Calculated properties

As measured, Zr3GeO8 (I-42m) has a = 5.005, c = 10.452 Å (diffraction). Zr3GeO8 in I-42m was studied in PBE, where its lattice constant a equals 5.039 Å and its lattice constant c equals 10.56 Å.

Experimentally, S2W (R3m) has an electron affinity of 3.62 eV (film, 1 layer, inverse photoemission with UPS). Within r2SCAN+rVV10, a two-dimensional (2D) nanosheet of 2H-S$_2$W (4-layer slab) is found to have an electron affinity of 4.1 eV.

Within SevenNet-0+D3(BJ) (machine-learned potential), Bi3SbTe6 in Pm is found to have a volume of 33 Å³/atom.

Within r2SCAN, the (110) surface of zinc-blende AlP in F-43m (13.5 Å film) is found to have an electron affinity of 4.5 eV.

Within PBE, the (001) surface plane of delta-HfN (9.1-Å-thick slab) is found to have a surface energy of 1.5 J/m2.

Within PET-OMat-S (machine-learned potential), the (110) surface plane of Heusler Co$_2$SnZr in Fm-3m, cubic (8.8-Å-thick slab) is found to have a surface energy of 1.5 J/m2.

Within SevenNet-0 (machine-learned potential), a neutral vacancy on the O sublattice (site 6 of 7) in GeInO$_7$ScSi in P1, triclinic (supercell size: 33 atoms, reference: pure elements) is found to have a formation energy of 5.7 eV.

Neutral antisite Ni on the Co sublattice in Co$_3$Fe$_8$Ni in Pm-3m, cubic (supercell size: 24 atoms, reference: pure elements) was studied in RPBE (remark: doubtful: it includes the strain energy of another functional's geometry), where its formation energy equals 0.0 eV.